Computed values

[DFT-r2SCAN] tetragonal Al5 Ni4 Ti1 (space group P4/mmm, No. 123), on the lattice of CoNi4Al5: density of states within about 0.2 eV of the Fermi level = 0.421 states/eV per atom
[DFT (LDA)] orthorhombic ordered Hf0.5Zr1.5Ga (space group Fmm2, No. 42): density of states within about 0.2 eV of the Fermi level = 1.018 states/eV per atom
[OFR2] tetragonal Ag1 Fe1 O4 (space group I-4, No. 82), on the lattice of RuAgO4: density of states within about 0.2 eV of the Fermi level = 0.587 states/eV per atom, spin polarisation near the Fermi level = 85.65 %, largest spin moment on one atom = 0.789 μB
[DFT-HSE06] orthorhombic Al2 Ni1 Ru2 Ti1 (space group Cmmm, No. 65), on the lattice of TiRu2RhAl2: density of states within about 0.2 eV of the Fermi level = 0.172 states/eV per atom
[vdW-DF3-opt2] B2 PdCu (space group Pm-3m): density of states within about 0.2 eV of the Fermi level = 0.968 states/eV per atom, mean Fermi velocity = 3.130 10⁵ m/s
[rMS-RPBEl] rhombohedral Ga5 N3 P2 (space group R3m, No. 160): density of states within about 0.2 eV of the Fermi level = 0.045 states/eV per atom
[DFT-r2SCAN] orthorhombic Cu1 In3 La4 (space group Pmm2, No. 25), +0.5% uniaxial strain along [010]: density of states within about 0.2 eV of the Fermi level = 0.830 states/eV per atom, energy relative to the unstrained cell = 0.061 meV/atom, uniaxial stress, positive in tension = 0.196 GPa
[r²SCAN+SOC] Hg2GeSiBi4 (space group I-4): density of states within about 0.2 eV of the Fermi level = 0.150 states/eV per atom
[DFT (LDA)] L12 Ni3Al (remark: doubtful: the smearing may have much effect on the result): density of states within about 0.2 eV of the Fermi level = 1.163 states/eV per atom, mean Fermi velocity = 2.141 10⁵ m/s, largest spin moment on one atom = 0.000 μB [measured: ordered moment = 0.075 μB (cubic Cu3Au type (L1_2), for Ni, magnetisation)]
[DFT (LDA)] MoPt3Zn2 (space group P4/mmm): density of states within about 0.2 eV of the Fermi level = 0.460 states/eV per atom
[WC] HgInPTe (space group R3m): density of states within about 0.2 eV of the Fermi level = 0.046 states/eV per atom
[DFT (LDA)] rhombohedral LaCuO3, +2.4% uniaxial strain along [0001]: density of states within about 0.2 eV of the Fermi level = 0.278 states/eV per atom
[DFT-HSE06] Mg2PtPd (space group P4/mmm): density of states within about 0.2 eV of the Fermi level = 0.178 states/eV per atom, mean Fermi velocity = 13.41 10⁵ m/s
[r²SCAN+SOC] orthorhombic Al2 Ca2 In1 (space group Immm, No. 71): density of states within about 0.2 eV of the Fermi level = 0.558 states/eV per atom
[DFT-HSE06] ReCoB2 (space group Amm2): density of states within about 0.2 eV of the Fermi level = 0.373 states/eV per atom, mean Fermi velocity = 4.080 10⁵ m/s, shear modulus (Hill average) = 159.5 GPa, Young's modulus (Hill average) = 416.3 GPa, Poisson's ratio (Hill average) = 0.305, longitudinal speed of sound in a polycrystal = 6.726 km/s
[r²SCAN+SOC] Ir2AuZn4 (space group Cmmm): density of states within about 0.2 eV of the Fermi level = 0.282 states/eV per atom
[DFT-PBEsol] monoclinic P4 W1 (space group C2/m, No. 12): density of states within about 0.2 eV of the Fermi level = 0.326 states/eV per atom, shear modulus (Hill average) = 99.74 GPa, Young's modulus (Hill average) = 246.0 GPa, Drude plasma energy (mean over directions) = 3.552 eV, resistivity times mean free path, ρλ (mean over directions) = 20.53 10⁻¹⁶ Ω m², Poisson's ratio (Hill average) = 0.233
[LDA (VWN)] cubic Hf3 N1 Ta1 (space group Pm-3m, No. 221): density of states within about 0.2 eV of the Fermi level = 0.568 states/eV per atom
[WC] Pd2AgSn (space group P4/mmm): density of states within about 0.2 eV of the Fermi level = 0.461 states/eV per atom
[r²SCAN+SOC] orthorhombic In1 Nb1 Sn1 (space group Cmcm, No. 63), on the lattice of ZrInSn: density of states within about 0.2 eV of the Fermi level = 0.372 states/eV per atom
[DFT-r2SCAN] trigonal As2 Ca1 Ni2 Y1 (space group P-3m1, No. 164): density of states within about 0.2 eV of the Fermi level = 0.368 states/eV per atom, Drude plasma energy (mean over directions) = 3.536 eV, Drude plasma energy (in the basal plane) = 4.317 eV, Drude plasma energy (along c) = 0.492 eV, resistivity times mean free path, ρλ (mean over directions) = 23.98 10⁻¹⁶ Ω m², resistivity times mean free path, ρλ (in the basal plane) = 16.08 10⁻¹⁶ Ω m²
[vdW-DF3-opt2] trigonal Hg3 S2 Sn1 Te2 (space group P3m1, No. 156), at 6 GPa: density of states within about 0.2 eV of the Fermi level = 0.223 states/eV per atom
[DFT-r2SCAN] L1₂-ordered Pt3Ag, -1.6% uniaxial strain along [001] (remark: doubtful): density of states within about 0.2 eV of the Fermi level = 0.877 states/eV per atom
[DFT-HSE06] hexagonal Sc1 Si2 (space group P6/mmm, No. 191), on the lattice of YSi2: density of states within about 0.2 eV of the Fermi level = 0.592 states/eV per atom, mean Fermi velocity = 6.500 10⁵ m/s